When Ca3FeN3 (Cmcm, #63) is calculated with HISS, the largest on-site spin moment is 2.433 Bohr magnetons.
We ran HSEsol on the (11-20) surface of MgCd2STe2 (P3m1) (4.4 Å film) and found that its calculated lowest direct bandgap is 3.127 eV.
We ran LDA on AgSn2Se3(010) (Immm, #71) (d_slab = 5.7 Å) (remark: doubtful) and found that its DOS within ~0.2 eV of E_F is 0.457 states/eV per atom.
When a neutral vacancy on the Ta sublattice in Ta4NiAl (P4/mcc, #124) (24-atom host supercell, chemical potentials taken from the elemental phases) is calculated with r²SCAN, the energy of formation is 3.76 eV.
When Ge-site Al in Ru4Zn2GaGe (P4/mmm, #123) (1 out of 4) is calculated with r2SCAN+D3(BJ) (remark: doubtful: it includes the strain energy of another functional's geometry), the ΔE_sub is -0.51 eV.
When Zn-site Mn in zincblende ZnTe (1 out of 16) is calculated with HSE06, the calculated largest eigenvalue gap in the neighborhood of the Fermi level is 2.103 eV, the calculated E_gap (HOMO-LUMO) is 2.103 eV, the net μ_spin per cell is 5 Bohr magnetons and the largest on-site spin moment is 4.612 Bohr magnetons. As measured, undoped ZnTe (zincblende, F-43m) has a band gap of 2.28 eV (300 K).
We ran PET-MAD-S 1.6+D3(BJ) (machine-learned potential) on CsAuF6(11-20) (R-3, #148) (d_slab = 11.9 Å) and found that its surface energy γ is 0.17 J/m2.
When the (001) surface of NiBiSe (P213) (6.1 Å film) is calculated with HISS, the IP is 5.04 eV.
We ran LDA on Au2Ag3(100) (Fdd2, #43) (d_slab = 9.7 Å) (remark: doubtful) and found that its DOS within ~0.2 eV of E_F is 0.261 states/eV per atom.
When TiVWFe5Co4 (P1, #1) is calculated with PBEsol, the magnetic moment is 0.38 μB/atom.
When Sb-site Se (next to 3 Ca, 1 Hf and 2 Zr) in Ca2HfZrSb4 (P2/m, #10) (1 out of 16) is calculated with optB88-vdW, the DOS within ~0.4 eV of E_F is 0.284 states/eV per atom.
When Cd4ZnTe5 (I-4, #82) is calculated with r²SCAN, the formation energy per atom is -0.56 eV per atom.
When a two-dimensional (2D) nanosheet of WO2F2 is calculated with r²SCAN (remark: doubtful: so small a gap may close between the k-points), the calculated bandgap is 0.08 eV.
We ran r²SCAN on Ga substituting for Pt in Sc4Pt2PdCu (R-3m) (1 in 8) (remark: doubtful) and found that its ΔE_sub is 1.32 eV.
We ran HSE06 on Sc-site Co in ScAlO3 perovskite (Pnma, #62) (1 out of 8) (remark: doubtful) and found that its calculated largest eigenvalue gap in the neighborhood of the Fermi level is 2.780 eV.
When Te-site Bi in MgTe (R-3m, #166) (1 out of 14) is calculated with MS-B86bl (remark: doubtful: it includes the strain energy of another functional's geometry), the ΔE_sub is 2.62 eV.
When WRu2Al (Fm-3m) is calculated with r2SCAN+SOC, the DOS within ~0.4 eV of E_F is 0.974 states/eV per atom.
When Ru3CoAl4(100) (I4/mmm, #139) (d_slab = 4.2 Å) is calculated with r2SCAN+rVV10, the magnetic moment is 0.35 μB/atom.
When PbZrO3 (R3c) is calculated with PBEsol, the atomic volume is 14.2 Å³/atom. Experiment gives PbZrO3 (Pbam) a volume of 14.27 Å³/atom (100 K, diffraction).
When a neutral Ba self-interstitial in BaMoSbO6 (P312, #149) (27-atom host supercell, chemical potentials taken from the elemental phases) is calculated with rVV10 (remark: doubtful: it includes the strain energy of another functional's geometry), the energy of formation is 2.19 eV.
When a neutral S vacancy (next to 1 Sr and 3 Y) in SrCaY4S8 (R3m) (28-atom cell) is calculated with HSE06, the average nearest-neighbor outward relaxation at the defect site is -0.069 Å and the maximum atomic displacement in the host lattice is 0.171 Å.
We ran HSE06 on a neutral Bi antisite on the Ag site in Ag4InBi (F-43m, #216) (24-atom host supercell, chemical potentials taken from the elemental phases) (remark: doubtful: it includes the strain energy of another functional's geometry) and found that its energy of formation is 0.73 eV.
When Ba2Ag4Ga3Al (C222, #21) is calculated with PBEsol, the DOS within ~0.4 eV of E_F is 0.596 states/eV per atom.
We ran TASK on the neutral H interstitial in K2ThSnSe4 (P2/m, #10) (32-atom supercell) (remark: doubtful: the moment doesn't fit the electron count, so bands are partly filled on this k-mesh) and found that its net μ_spin per cell is 0.501 Bohr magnetons and its largest on-site spin moment is 0.052 Bohr magnetons.